Calculated properties

crystal; symmetry; system; functional; mean atomic volume [Å3/atom]; expt.
strontium aluminum oxide SrAl2O4; P2_1/m; -; DFT-HSE06; 11; SrAl2O4 (P21): volume = 13.71 Å³/atom (diffraction)
Ba-Sc-Hg-Al compound BaScHg2Al2; P-3m1; -; AM05; 25; -
BiLi3Se3S; Cm; -; DFT-PBEsol; 24; -
rubidium tantalum oxide RbTaO3; R-3; -; DFT-PBEsol; 16; RbTaO3 (C2/m): volume = 16.53 Å³/atom (diffraction)
Mg2SnGeN4; Pmn21; -1.5% uniaxial strain along [100]; DFT (LDA); 12; -
Ti-Ru-Rh-Al compound TiRu2RhAl2; Cmmm; +1.2% uniaxial strain parallel to [010]; DFT-r2SCAN; 14; -
barium magnesium bismuth fluoride BaMgBiF; P4/nmm; (001) in-plane biaxial strain of -2%; DFT-r2SCAN; 26; -
Zr-Rh-Zn compound ZrRh2Zn; Fm-3m; -; AM05; 15; -
yttrium bismuth oxide Y2BiO2; I4/mmm; -; DFT-r2SCAN; 20; -
Ga-Au-Bi compound GaAuBi2; R3m; -; PET-MAD-S 1.6 (machine-learned potential); 32; -
Ba2SiGeO6; P21; -; DFT-r2SCAN; 17; -
sodium mercury gallium sulfide NaHg2GaS4; I-42m; -; DFT (LDA); 23; -